Calculated properties

| crystal | symmetry | case | experiment | theory | remark | result |
|---|---|---|---|---|---|---|
| Al$_4$CuIr$_5$ | P4/mmm | lattice parameters set to Ni$_5$CuAl$_4$ values | - | SCAN | - | D(E) averaged from about 0.2 eV below to about 0.2 eV above E$_F$ 0.237 states/eV per atom |
| BiSbIn$_2$O$_6$ | Pmn2$_1$ | +2% axial strain in the [001] direction | - | r²SCAN | - | lowest optical phonon frequency at Γ (imaginary shown as negative) 73.81 cm⁻¹; mean high-frequency relative permittivity 5.555; isotropically averaged refractive index n(λ → ∞) 2.357 |
| AlInSSe | Pm | - | - | r2SCAN+D3(BJ) | - | orientationally averaged effective hole mass (harmonic average) 0.448 mₑ; maximum zone-centre vibrational frequency of the computational cell 444.1 cm⁻¹ |
| Pt$_6$YB$_2$ | P6/mmm | - | - | r²SCAN | - | volumetric mass density 14.46 g/cm³; average nearest-neighbour interatomic distance 2.237 Å; cell parameter a 5.549 Å; unit-cell edge length c 5.516 Å; average distance from the Y site to its 12 nearest neighbors 3.086 Å |
| Si$_3$Ge$_7$ | R3m | (0001)-plane biaxial strain: +2% | - | Tersoff (force field) | - | energy relative to the unstrained structure 10.19 meV atom⁻¹; average in-plane stress (σ$_{xx}$ + σ$_{yy}$)/2 (tensile > 0) 3.627 GPa |
| SnCoLi$_2$S$_4$ | I$\bar{4}$2m | - | - | PET-OMat-S (machine-learned potential) | - | formation enthalpy -0.73 eV atom⁻¹ |
| B$_2$NP | P$\bar{4}$m2 | - | - | GFN1-xTB (tight binding) | - | volume 8.9 Å³ per atom |
| MgZrSc$_2$ | Pmm2 | - | - | LDA | - | calculated energy gap 0.00 eV |
| Sn$_2$Ru$_2$LaCa | P4mm | - | - | GGA-PBEsol | - | calculated energy gap 0.00 eV |
| C15 Co$_2$Nb | Fd$\bar{3}$m | +3% axial strain in the [111] direction | - | GGA-PBEsol | without LO-TO splitting | highest-frequency Γ mode without LO–TO splitting 362 cm⁻¹ |
| nickel monoaluminide | Pmmn | - | NiAl (Pm-3m): formation enthalpy = -120 kJ/mol (give or take 0.041, by oxide melt solution calorimetry) | r²SCAN | - | formation enthalpy -0.62 eV atom⁻¹ |
| HfBe$_5$ | P6/mmm | - | - | GGA-PBEsol | - | volume 10.0 Å³ per atom |
| Ta$_2$YLaO$_8$ | C2 | - | - | PBE0-1/3 | - | lowest optical phonon frequency at Γ (imaginary shown as negative) 111.7 cm⁻¹ |
| potassium rubidium chloride K₃RbCl₄ | Cmmm | - | - | LDA | doubtful: it includes the strain energy of another functional's geometry | formation enthalpy -2.10 eV atom⁻¹ |
| Pd$_2$LaMg$_2$ | I4/mmm | - | - | r²SCAN | - | ρ$_{ab}$ (phonon-limited, 300 K) 14.29 μΩ cm; phonon contribution to the c-axis resistivity at 300 K 13.82 μΩ cm; electron-phonon mass enhancement parameter λ 0.287; electron mean free path at 300 K 10.71 nm |
| ZnPtBa | P6$_3$/mmc | -1% axial strain in the [11$\bar{2}$0] direction | - | HSE | without LO-TO splitting | highest-frequency Γ mode without LO–TO splitting 167 cm⁻¹ |
| W$_2$Ta$_3$ | I4/mmm | - | - | HSE | - | formation enthalpy -0.08 eV atom⁻¹ |
| AlCoMn$_2$ | F$\bar{4}$3m | (110)-plane biaxial strain: +3% | - | N12 | doubtful | volume 11.6 Å³ per atom |
| Al$_9$CuMo$_2$ | P312 | - | - | GGA-PBEsol | - | elastic stiffness c33 246.4 GPa; elastic stiffness c44 87.01 GPa; Poisson's ratio (Hill) 0.364 |
| Mg$_3$HgSTe$_3$ | Amm2 | - | - | GGA-PBEsol | - | volumetric mass density 4.636 g/cm³; average nearest-neighbour interatomic distance 2.627 Å; cell parameter a 4.460 Å; unit-cell parameter b 8.921 Å; unit-cell edge length c 12.40 Å; average distance from the Mg site to the atoms in its nearest-neighbour shell 2.646 Å |
| Zr$_2$N$_2$Te | P6$_3$/mmc | - | - | HSE | - | calculated energy gap 0.00 eV |
| vanadium metal | Pm$\bar{3}$n | - | V (Im-3m): volume = 13.89 Å³/atom (diffraction) | HSE | - | volume 13.3 Å³ per atom |
| NiLaSb | F$\bar{4}$3m | - | - | LDA | - | orientationally averaged effective hole mass (harmonic average) 0.263 mₑ; Voigt–Reuss–Hill shear modulus 41.86 GPa; E$_{VRH}$ 109.7 GPa; elastic stiffness c11 211.9 GPa; elastic stiffness c12 38.17 GPa |
| CaIrRuSn2 | I-4m2 | - | - | HSE | - | volume 21.7 Å³ per atom |